First-principles data

According to PET-OMat-S (machine-learned potential), collapsed tetragonal calcium iron arsenide (-2.4% biaxial (110) strain at constant perpendicular cell length) (remark: without LO-TO splitting) has a top zone-centre optical mode of 333 1/cm. At the r2SCAN+D3(BJ) level, Li2CuF4 (space group P21/c) shows a directionally averaged hole effective mass (harmonic mean) of 5.572 m_0 and a largest on-site spin moment of 0.746 μ_B. According to MACE-MPA-0+D3(BJ) (machine-learned potential), HfTiO4 (hafnium titanate) (space group Pc) (under uniaxial strain of -1% in the [100] direction) has a strain-induced change in total energy of 0.935 meV per atom and an applied uniaxial stress (σ > 0 for tension) of -2.739 GPa. According to SevenNet-0+D3(BJ) (machine-learned potential), H12CuPbN2O6 (space group P-1) has a ΔHf of -0.8 eV atom⁻¹. At the PET-OMat-S (machine-learned potential) level, Hf3Nb3C2N4 (space group Cm) (remark: without LO-TO splitting) shows a top zone-centre optical mode of 627 1/cm. According to DFT (PBEsol), Ba2CuTe3 (space group P-6) has an electronic density of states near the Fermi level (within about 0.2 eV) of 0.893 states/eV per atom. According to SCAN, Sr2AlNbO6 (strontium aluminum niobate) (space group P4/mmm) has a computed VBM–CBM gap of 0.8 eV. According to RPBE, AgHF2 (silver hydrogen difluoride) (space group R-3m) has a mean atomic volume of 16 Å³ per atom. At the GW (G0W0 from LDA) level, rock-salt barium monoselenide shows a computed smallest valence-to-conduction band gap at the same k-point of 3.149 eV. As measured, it has a smallest direct gap of 3.66 eV (NaCl type, single crystal, 2 K, direct gap at X point). According to DFT (PBEsol), Zr2CN (space group R-3m) has an a of 3.264 Å, a unit cell dimension c of 15.99 Å, a crystal density of 7.037 g/cc, a mean nearest-neighbour (NN) spacing of 2.306 Å, a shortest Zr–neighbor distance in the first coordination shell of 2.303 Å and a maximum first-shell Zr–neighbour separation r_max of 2.314 Å. At the DFT (r2SCAN) level, Hf3TiO8 (space group P2/m) (under 1.5 GPa) shows a computed smallest valence-to-conduction band gap at the same k-point of 2.820 eV. At the PBE+U level, CaAlVO5 (space group P3121) shows a mean atomic volume of 14 Å³ per atom. According to DFT (r2SCAN), Ba2TiSnO6 (space group P4/mmm) (remark: doubtful: it includes the strain energy of another functional's geometry) has a ΔHf of -2.9 eV atom⁻¹. At the GW (G0W0 from PBE) level, zinc-blende gallium monoarsenide (space group F-43m) (biaxially strained by -2% in the (110) plane) shows a computed smallest valence-to-conduction band gap at the same k-point of 1.106 eV. Experimentally, unstrained GaAs (cubic, F-43m) has a band gap of 1.42 eV (direct). At the PBE+D3(BJ) level, WTaSe3Te (space group P3m1) (-1.6% uniaxial strain along [11-20]) shows an electronic density of states near the Fermi level (within about 0.2 eV) of 0.684 states/eV per atom, a strain-induced change in total energy of 2.239 meV per atom and an applied uniaxial stress (σ > 0 for tension) of -1.472 GPa. According to DFT (PBEsol), TaReSe3Te (space group P3m1) (remark: doubtful: it includes the strain energy of another functional's geometry) has a ΔHf of -0.3 eV atom⁻¹. According to DFT (PBEsol), Sn2GeC (space group P3m1) has a ΔHf of 0.6 eV atom⁻¹. According to DFT (PBEsol), α-dilithium oxide (biaxially strained by +2.4% in the (110) plane) (remark: without LO-TO splitting) has a top zone-centre optical mode of 527 1/cm. In experiments on unstrained Li2O (antifluorite, Fm-3m), the highest zone-centre phonon is 520 cm⁻¹ (powder, Raman spectroscopy). At the MACE-MPA-0 (machine-learned potential) level, Pt3NiSi4 (space group Pm) shows a ΔHf of -0.6 eV atom⁻¹. According to PBE+D3(BJ), HfPtS2Se2 (space group C2/m) has a ΔHf of -0.9 eV atom⁻¹. According to DFT (PBE), La2PtAlSn2 (space group Imm2) (remark: without LO-TO splitting) has a top zone-centre optical mode of 315 1/cm. At the DFT (PBE) level, Co2Cu (space group I4/mcm) (under 6 GPa) shows an electronic density of states near the Fermi level (within about 0.2 eV) of 1.108 states/eV per atom, an electron spin polarization in an energy window around EF of -71.31 % and a largest on-site spin moment of 1.678 μ_B. At the SevenNet-l3i5 (machine-learned potential) level, Ge2Bi2Te5 (space group Cm) (-3% uniaxial strain along [010], other dimensions held) shows a strain-induced change in total energy of 10.17 meV per atom and an applied uniaxial stress (σ > 0 for tension) of -3.380 GPa. According to rev-vdW-DF2, WMoBi2Br2 (space group P-6m2) has a ΔHf of 0.2 eV atom⁻¹.